First-principles data

1. Nb3TiO8 (Cmmm), -4.5% uniaxial strain along [010]: DFT (PBE) unit cell dimension a 6.778 Å, b-axis length 6.598 Å, c lattice constant 6.132 Å, density 5.505 g/cm3, avg. NN distance r$_{NN}$ 1.993 Å, shortest Ti–X distance (X in the first shell) 1.916 Å
2. Sn$_3$Sr$_2$BaO$_9$ (P4/mmm), +1.6% equibiaxial strain in (001), other strain components zero: PET-OMAD-S+D3(BJ) (machine-learned potential) strain energy 8.028 meV per atom, mean in-plane normal stress in the tension-positive convention 5.747 GPa
3. vanadium(II) bromide (VBr$_2$) (P-3m1), lattice parameters set to VI$_2$ values: PET-OMat-S+D3(BJ) (machine-learned potential) second-order elastic constant C$_{44}$ 4.93 GPa, ν$_H$ 0.052
4. manganese ditelluride (MnTe$_2$) (Fd-3m): DFT (PBE) B$_0$ 25 GPa [measured: MnTe2 (Pa-3): bulk modulus 34.6 GPa (high-pressure neutron powder diffraction)]